Within PBEsol, the (100) surface of HfZrCu (I4mm) (9.5 Å film) is found to have a calculated E_gap of 0.0 eV.

Experiment gives GaAs (phase not stated) a band gap of 1.5 eV (single crystal, (110) face, n-type, tunneling gap at clean surface region, scanning tunneling spectroscopy). Within WC, a (110)-oriented surface of SC16 gallium monoarsenide (9.7 Å film) is found to have a calculated E_gap of 0.4 eV.

As measured, bulk HfO2 (phase not stated) has a band gap of 5.5 eV (bulk). Within PBE, the (100) surface of HfO2 (Pca21) (5.2 Å film) is found to have a calculated E_gap of 4.2 eV.

Experimentally, ZrAl3 (tetragonal, I4/mmm) has a band gap of 0 eV (a metal, no gap). ZrAl3 (Fmmm) was studied in PBE, where its calculated E_gap equals 0.0 eV.

Within PBE, a (11-20)-oriented surface of InAuSeTe (R3m, rhombohedral) (4.5 Å film) is found to have a calculated E_gap of 1.9 eV.

A (001)-oriented surface of GeSiO₄ (P2₁, monoclinic) (14.3 Å film) was studied in HSE06@PBE, where its calculated E_gap equals 4.5 eV.

Within HSE06@PBE, a (001)-oriented surface of GeSi₃ (P2/m, monoclinic) (13.5 Å film, hydrogen-capped) is found to have a calculated E_gap of 1.3 eV.

As measured, bulk CuS2 (Pa-3) has a band gap of 0 eV (a metal, no gap). Within PBE, a (100)-oriented surface of copper disulphide (CuS₂) (Pnnm, orthorhombic) (4.7 Å film) is found to have a calculated E_gap of 0.0 eV.